{"compound": "Au₄Ge", "space_group": "I4/m, no. 87", "method": "DFT-r2SCAN", "volume [Å³ per atom]": 17.6}
{"compound": "ScZr₄TiGe₄", "space_group": "P4/m, no. 83", "method": "SevenNet-l3i5 (machine-learned potential)", "volume [Å³ per atom]": 19.3}
{"compound": "GeS₂ (germanium(IV) sulfide)", "space_group": "I4̄2d, no. 122", "system": "biaxially strained by +1% in the (100) plane", "method": "DFT (LDA)", "volume [Å³ per atom]": 22.0, "measured": "unstrained GeS2 (I-42d): volume = 22.88 Å³/atom (diffraction)"}
{"compound": "MoTiCSi", "space_group": "R3m, no. 160", "method": "DFT-r2SCAN", "volume [Å³ per atom]": 13.1}
{"compound": "La₆IrO₁₂", "space_group": "R3̄, no. 148", "system": "biaxially strained by +1% in the (0001) plane", "method": "DFT-r2SCAN", "volume [Å³ per atom]": 16.2}
{"compound": "MgZn₂O₃", "space_group": "P3̄m1, no. 164", "system": "biaxially strained by +1.6% in the (0001) plane", "method": "WC", "volume [Å³ per atom]": 9.8}
{"compound": "Pd₄Co₄Si₃Ge", "space_group": "Pm, no. 6", "method": "DFT-r2SCAN", "volume [Å³ per atom]": 12.7}
{"compound": "SrCaInN", "space_group": "Cmcm, no. 63", "method": "DFT-PBEsol", "volume [Å³ per atom]": 23.6}
{"compound": "Zr₃Ni₄Si₃Ge", "space_group": "Imm2, no. 44", "system": "biaxially strained by -3% in the (001) plane", "method": "DFT-PBEsol", "volume [Å³ per atom]": 13.6}
{"compound": "Au₅In", "space_group": "P2/m, no. 10", "method": "DFT-r2SCAN", "volume [Å³ per atom]": 18.1}
{"compound": "AlGaS2Se", "space_group": "Cmc21", "system": "+0.8% biaxial strain in the (010) plane", "method": "rev-vdW-DF2", "volume [Å³ per atom]": 21.0}
{"compound": "Cd₆S₂SeTe₃", "space_group": "P3m1, no. 156", "method": "DFT-r2SCAN", "volume [Å³ per atom]": 30.7}
{"compound": "AuZn₅", "space_group": "Amm2, no. 38", "method": "DFT-PBEsol", "volume [Å³ per atom]": 14.5}
{"compound": "Nb5MoRu4", "space_group": "P4/mmm", "method": "vdW-DF3-opt2", "volume [Å³ per atom]": 15.8}
{"compound": "InSe (indium monoselenide)", "space_group": "C2/m, no. 12", "system": "uniaxial [100] strain of +1%", "method": "r2SCAN+D3(BJ)", "remark": "doubtful: it relaxed to a cell whose proportions differ from the given one's by over 8%", "volume [Å³ per atom]": 26.7}
{"compound": "AgAuCu₃In", "space_group": "P3̄m1, no. 164", "system": "ordered P3̄m1 structure with 100% unlike-atom pairs", "method": "r2SCAN+D3(BJ)-ATM+SOC", "volume [Å³ per atom]": 14.8}
{"compound": "BaV₄O₆", "space_group": "P4/mmm, no. 123", "method": "SCAN+rVV10", "volume [Å³ per atom]": 10.8}
{"compound": "Hf4N3", "space_group": "C2/m", "method": "PET-OMAD-S (machine-learned potential)", "volume [Å³ per atom]": 13.0}
{"compound": "Mg₂NiAl", "space_group": "P6₃/mmc, no. 194", "system": "uniaxial [11̄00] strain of +0.75%", "method": "DFT-HSE06", "volume [Å³ per atom]": 16.7}
{"compound": "MgNiPI", "space_group": "Pmm2, no. 25", "method": "DFT-r2SCAN", "volume [Å³ per atom]": 24.3}
{"compound": "Bi₈O₈Te₃S", "space_group": "P4/mmm, no. 123", "method": "DFT-PBEsol", "volume [Å³ per atom]": 19.3}
{"compound": "CH₇N₇O₄", "space_group": "Pc, no. 7", "system": "pressurized to 4.5 GPa", "method": "SCAN+rVV10", "volume [Å³ per atom]": 7.5, "measured": "CH7N7O4 (Pc) at ambient pressure: volume = 9.59 Å³/atom (293 K, diffraction)"}
{"compound": "Cu₃Mg", "space_group": "Pm3̄m, no. 221", "method": "SevenNet-0 (machine-learned potential)", "volume [Å³ per atom]": 13.3}
{"compound": "ordered chalcopyrite zinc tin phosphide", "system": "biaxially strained by +2% in the (110) plane", "method": "DFT-HSE06", "volume [Å³ per atom]": 23.4}